Calculated properties

[DFT-PBE] Zn8Cr4Tm (No. 139): energy of formation = 0.10 eV per atom
[DFT (LDA)] Pb2BiTaS6 (C2/m) (remark: doubtful: it includes the strain energy of another functional's geometry): energy of formation = -0.60 eV per atom
[DFT-PBE] Al2CuRu (No. 123), -2% (100) biaxial strain (remark: without LO-TO splitting): top optical phonon = 419 cm⁻¹
[DFT (LDA)] Al2CoMo (No. 123): density of states within about 0.2 eV of the Fermi level = 0.599 states/eV per atom, mean Fermi velocity = 3.990 10⁵ m/s
[DFT-PBEsol] tetragonal zirconium(IV) oxide, -2.4% strain applied along the [001] axis: computed band gap = 3.71 eV [expt.: unstrained ZrO2 (tetragonal, P42/nmc): band gap 5.8 eV]
[DFT-PBEsol] AlCuAgPt (No. 216), constrained to the NiAgCuAl lattice: mean distance to the nearest neighbour = 2.571 Å, mean distance from the Pt site to its 8 nearest neighbours = 2.571 Å
[DFT-PBE] SiGe (No. 156): computed band gap = 0.37 eV [expt.: Si0.5Ge0.5 (alloy, amorphous): optical gap 1.45 eV (film, hydrogenated a-Si,Ge:H, about 50 at.% Ge, glow discharge, Tauc plot)]
[PW91] CdPb2SeTe2 (No. 107), +1% (001) biaxial strain (remark: doubtful): density of states within about 0.2 eV of the Fermi level = 0.053 states/eV per atom
[DFT (LDA)] chalcopyrite BeSiN2 (I-42d), at 2.5 GPa: computed band gap = 3.43 eV
[DFT-PBEsol] Ni3Pt3GeSi2 (No. 119), +0.75% (001) biaxial strain: volume = 14.3 Å³ per atom
[DFT-r2SCAN] Na2HCl (No. 166): energy of formation = -1.15 eV per atom
[DFT-PBE] Zn2Ni5Fe3 (No. 123), -1.5% (001) biaxial strain: density of states within about 0.2 eV of the Fermi level = 0.596 states/eV per atom, spin polarisation near the Fermi level = -35.34 %, largest spin moment on one atom = 2.657 μB, energy relative to the unstrained cell = 3.582 meV/atom, mean in-plane stress, positive in tension = -3.181 GPa
[DFT-PBEsol] ZnCd2MgS4 (No. 156), 40% unlike-species pairs, P3m1 ordering: volume = 22.7 Å³ per atom
[DFT-PBEsol] Zn4Te2SSe (No. 5), C2 ordered phase: computed band gap = 0.92 eV
[r2SCAN+SOC] rock-salt vanadium(III) nitride: computed band gap = 0.00 eV [expt.: band gap 0 eV (NaCl type, a metal, no gap)]
[DFT (LDA)] Ga3PAs2 (No. 156), constrained to the Al3PAs2 lattice: hole mass (harmonic mean over directions) = 0.114 m_e
[DFT-r2SCAN] AlGa2P3 (No. 119), -0.8% (001) biaxial strain: volume = 20.4 Å³ per atom
[DFT-r2SCAN] B2 YRh (Pm-3m) (remark: doubtful): density of states within about 0.2 eV of the Fermi level = 0.496 states/eV per atom, mean Fermi velocity = 5.247 10⁵ m/s
[r2SCAN+rVV10] RuSe2 (ruthenium diselenide) (No. 58): computed band gap = 0.81 eV [expt.: RuSe2 (Pa-3): band gap 0.9 eV]
[r2SCAN+D3(BJ)] β-tetrabromogermane, at 2 gigapascals: longest distance from Br to its first shell of neighbours = 2.274 Å, change in volume = -14.43 %
[EAM (force field)] Fe2CoPd (P4/mmm): elastic constant C44 = 98.70 GPa
[r2SCAN+rVV10] HgPBr (Cm): computed band gap = 0.00 eV
[DFT-PBEsol] rutile zinc(II) fluoride: volume = 11.6 Å³ per atom [expt.: volume 11.56 Å³/atom (293 K, diffraction)]
[DFT-PBE] Al6P4AsSb (Cm) (remark: doubtful): mean electron mass = 0.34 electron masses